Computed values

DFT (PBE) run on ordered Ga₀.₅Al₀.₅Bi (P3m1) (remark: without LO-TO splitting) finished: highest-frequency Γ mode without LO–TO splitting = 267 1/cm
rev-vdW-DF2 run on tetragonal PbTiO3 (P4mm) (remark: without LO-TO splitting) finished: highest-frequency Γ mode without LO–TO splitting = 644 1/cm [measured: highest zone-centre phonon = 626.8 cm⁻¹ (tetragonal perovskite, ceramic, 300 K, unpolarised Raman)]
rigid-ion Morse (force field) run on nickel stannate (NiSnO₃) (R3c) (remark: without LO-TO splitting) finished: highest-frequency Γ mode without LO–TO splitting = 797 1/cm
DFT (PBEsol) run on germanium carbide (GeC) (P3m1), -1.5% biaxial strain in the (0001) plane (remark: without LO-TO splitting) finished: highest-frequency Γ mode without LO–TO splitting = 788 1/cm
SevenNet-l3i5 (machine-learned potential) run on GaNbO₆Sn₂ (P4/mmm) (remark: without LO-TO splitting) finished: highest-frequency Γ mode without LO–TO splitting = 707 1/cm
PET-OMat-S+D3(BJ) (machine-learned potential) run on A-type lanthanum oxide (remark: without LO-TO splitting) finished: highest-frequency Γ mode without LO–TO splitting = 438 1/cm [measured: highest zone-centre phonon = 408 cm⁻¹ (single crystal, Raman spectroscopy)]
PBE+D3(BJ) run on titanium disulfide (TiS₂) (P-3m1), +1.5% biaxial strain in the (0001) plane (remark: without LO-TO splitting) finished: highest-frequency Γ mode without LO–TO splitting = 368 1/cm
Stillinger-Weber (force field) run on molybdenum ditelluride (MoTe₂), atomically thin sheet, -1.2% biaxial strain in its plane (remark: without LO-TO splitting) finished: highest-frequency Γ mode without LO–TO splitting = 330 1/cm
DFT (r2SCAN) run on ordered Mg₀.₅Zn₀.₅O (R-3m), -2.25% uniaxial strain along [0001], other dimensions held (remark: without LO-TO splitting) finished: highest-frequency Γ mode without LO–TO splitting = 573 1/cm
SevenNet-l3i5 (machine-learned potential) run on AuO₂Sb (P4mm) (remark: without LO-TO splitting) finished: highest-frequency Γ mode without LO–TO splitting = 465 1/cm
r2SCAN+rVV10 run on Mo₂S₂SeTe (P3m1) (remark: without LO-TO splitting) finished: highest-frequency Γ mode without LO–TO splitting = 435 1/cm
MACE-MPA-0+D3(BJ) (machine-learned potential) run on LaZrNO2 (Pmma) (remark: without LO-TO splitting) finished: highest-frequency Γ mode without LO–TO splitting = 897 1/cm
SevenNet-l3i5 (machine-learned potential) run on Pb2NbRuO6 (P4/mmm) (remark: without LO-TO splitting) finished: highest-frequency Γ mode without LO–TO splitting = 693 1/cm
DFT (PBEsol) run on rutile-type ruthenium dioxide, -0.5% uniaxial strain along [001] (remark: without LO-TO splitting) finished: highest-frequency Γ mode without LO–TO splitting = 714 1/cm [measured: unstrained RuO2 (rutile, P42/mnm): highest zone-centre phonon = 716 cm⁻¹ (single crystal, B2g, highest of Raman-active modes only, Raman scattering)]
SevenNet-l3i5 (machine-learned potential) run on TiV (Cmmm), on the lattice of TiNb (remark: without LO-TO splitting) finished: highest-frequency Γ mode without LO–TO splitting = 149 1/cm
PET-MAD-S 1.6 (machine-learned potential) run on rock-salt rubidium fluoride (Fm-3m), -3% biaxial strain in the (110) plane (remark: without LO-TO splitting) finished: highest-frequency Γ mode without LO–TO splitting = 207 1/cm [measured: unstrained RbF (Fm-3m): highest zone-centre phonon = 156 cm⁻¹ (far-infrared reflection)]
MACE-MPA-0 (machine-learned potential) run on ordered FeSn₀.₅Si₀.₅ (P-6m2) (remark: without LO-TO splitting) finished: highest-frequency Γ mode without LO–TO splitting = 272 1/cm
MACE-MPA-0 (machine-learned potential) run on AuK₂NbO₄ (P-6m2) (remark: without LO-TO splitting) finished: highest-frequency Γ mode without LO–TO splitting = 801 1/cm
DFT (r2SCAN) run on Cu₂GaInO₄ (C2/m), at 5 GPa (remark: without LO-TO splitting) finished: highest-frequency Γ mode without LO–TO splitting = 724 1/cm
MACE-MPA-0 (machine-learned potential) run on Ru5Ir (R32) (remark: without LO-TO splitting) finished: highest-frequency Γ mode without LO–TO splitting = 213 1/cm
DFT (r2SCAN) run on 6H-SiC (P63mc), started as P63mc (form 2) (remark: without LO-TO splitting) finished: highest-frequency Γ mode without LO–TO splitting = 955 1/cm [measured: SiC (3C (zinc blende), F-43m): highest zone-centre phonon = 797.5 cm⁻¹ (292 K, FTIR reflectance)]
DFT (PBEsol) run on LaAu (Cmcm), at 1 GPa (remark: without LO-TO splitting) finished: highest-frequency Γ mode without LO–TO splitting = 125 1/cm
DFT (PBEsol) run on BaIInO₂ (Cmcm) (remark: without LO-TO splitting) finished: highest-frequency Γ mode without LO–TO splitting = 538 1/cm
SevenNet-l3i5 (machine-learned potential) run on L10 PtZn, +1% biaxial strain in the (001) plane (remark: without LO-TO splitting) finished: highest-frequency Γ mode without LO–TO splitting = 179 1/cm
DFT (PBEsol) run on Ca2ZnN2 (I4/mmm) (remark: without LO-TO splitting) finished: highest-frequency Γ mode without LO–TO splitting = 679 1/cm
DFT (LDA) run on ordered GeS₀.₅Se₀.₅ (R-3m) (remark: without LO-TO splitting) finished: highest-frequency Γ mode without LO–TO splitting = 204 1/cm
DFT (r2SCAN) run on Cr₂Tl (I4/mmm), +1.5% uniaxial strain along [001] (remark: without LO-TO splitting) finished: highest-frequency Γ mode without LO–TO splitting = 342 1/cm
DFT (PBE) run on AgIn4 (Ccce) (remark: without LO-TO splitting) finished: highest-frequency Γ mode without LO–TO splitting = 136 1/cm
GFN1-xTB (tight binding) run on NiSi2 (Fm-3m), +2% biaxial strain in the (111) plane (remark: without LO-TO splitting) finished: highest-frequency Γ mode without LO–TO splitting = 201 1/cm
PET-OMAD-S (machine-learned potential) run on BrK₄P (R-3m) (remark: without LO-TO splitting) finished: highest-frequency Γ mode without LO–TO splitting = 216 1/cm
r2SCAN+SOC run on CdHgSTe (P3m1) (remark: without LO-TO splitting) finished: highest-frequency Γ mode without LO–TO splitting = 255 1/cm
MACE-MPA-0 (machine-learned potential) run on Nb2Ti2CN (Pm) (remark: without LO-TO splitting) finished: highest-frequency Γ mode without LO–TO splitting = 536 1/cm